Computed values

rhombohedral calcium mercury cadmium sulfide Ca₂HgCdS₄ in #166 was studied in r2SCAN+rVV10, where its volume equals 22 Å³ per atom.
Within r2SCAN meta-GGA, tetragonal TiW₆Re₃ intermetallic in #129 is found to have a volume of 16 Å³ per atom.
tetragonal Bi₂O₃ (bismuth sesquioxide) in #114 was studied in r2SCANh, where its volume equals 17 Å³ per atom. In the lab, Bi2O3 (P-421c) shows a volume of 16.91 Å³/atom (diffraction).
Within r2SCAN+rVV10, orthorhombic sodium gallium antimonide NaGaSb₄ in #22 is found to have a volume of 32 Å³ per atom.
Rb8AuIn11 in R-3c was studied in r2SCAN meta-GGA, where its volume equals 40 Å³ per atom.
Within optB86b-vdW, trigonal Mo₂SiSe₂S₄ in #164 is found to have a volume of 19 Å³ per atom.
Within r2SCAN+rVV10, orthorhombic Zn₄Sb₂Te₃ in #17 is found to have a volume of 30 Å³ per atom.
Within r2SCAN meta-GGA, monoclinic cesium tin phosphide Cs₅SnP₃ in #14 is found to have a volume of 38 Å³ per atom.
Pt5TeSe3 in P3m1 was studied in vdW-DF3-opt2, where its volume equals 20 Å³ per atom.
Within r2SCAN meta-GGA, tetragonal copper gallium aluminum selenide Cu₂GaAlSe₄ in #82 is found to have a volume of 22 Å³ per atom.
hexagonal aluminum molybdenum oxide Al₂Mo₃O₈ in #186 (spin polarisation off) was studied in r2SCAN meta-GGA, where its volume equals 10 Å³ per atom.
Within DFT (PBEsol), tetragonal niobium vanadium oxide NbV₃O in #123 is found to have a volume of 12 Å³ per atom.
orthorhombic YP₃N₆ in #43 was studied in HSE06 hybrid DFT, where its volume equals 13 Å³ per atom.
Within r2SCAN+rVV10, rhombohedral NaGe₂As₂ in #166 is found to have a volume of 22 Å³ per atom.
Within r2SCAN+rVV10, NaPO2F2 in C2/c is found to have a volume of 13 Å³ per atom.
Li2Ti3Pd2AgIn3 in Imm2 was studied in HSEsol, where its volume equals 17 Å³ per atom.
triclinic ordered ReSe₀.₅S₁.₅ in #2 was studied in vdW-DF-cx, where its volume equals 19 Å³ per atom.
Within r2SCAN meta-GGA, BaNiF6 in R-3m is found to have a volume of 13 Å³ per atom.
Within HSE06 hybrid DFT, PbGd2S4 in I-42d is found to have a volume of 22 Å³ per atom.
cubic strontium nickel hydride Sr₁₆Ni₁₃H₄₈ in #225 was studied in DFT (PBEsol), where its volume equals 10 Å³ per atom.
cubic GeTe (germanium(II) telluride) in #198 was studied in r2SCAN+rVV10, where its volume equals 27 Å³ per atom. In the lab, GeTe (Fm-3m) shows a volume of 26.81 Å³/atom (diffraction).
Within r2SCAN+rVV10, tetragonal SnSc₂SbTe₂ in #115 is found to have a volume of 25 Å³ per atom.
Within r2SCAN meta-GGA, orthorhombic SiAs2 in Pbam is found to have a volume of 25 Å³ per atom. When SiAs2 (Pa-3) is measured, the volume is 18.21 Å³/atom (diffraction).
BaNiP2O7 in Pnma was studied in r2SCAN+rVV10, where its volume equals 13 Å³ per atom.
Within r2SCAN meta-GGA, monoclinic Ti₅Mg₁₃O₁₂N₆ in #12 is found to have a volume of 9 Å³ per atom.
Within DFT (PBEsol), monoclinic Ti₄Ir₃ intermetallic in #12 is found to have a volume of 15 Å³ per atom.
rhombohedral Ge₂Te₃ in #166 was studied in rev-vdW-DF2, where its volume equals 27 Å³ per atom.
cubic Os₂TaAl intermetallic in #225 was studied in HSE06 hybrid DFT, where its volume equals 15 Å³ per atom.
Within r2SCAN+rVV10, rhombohedral BiPtRh₃Y₄Te₃ in #160 is found to have a volume of 23 Å³ per atom.
Within r2SCAN meta-GGA, SrWO4 in I41/amd is found to have a volume of 17 Å³ per atom.
hexagonal WSi₂ (tungsten silicide) in #180 was studied in r2SCAN meta-GGA, where its volume equals 13 Å³ per atom. In experiments on WSi2 (I4/mmm), the volume is 13.48 Å³/atom (diffraction).
Within DFT (PBEsol), hexagonal hafnium mercury carbide Hf₂HgC in #194 is found to have a volume of 17 Å³ per atom.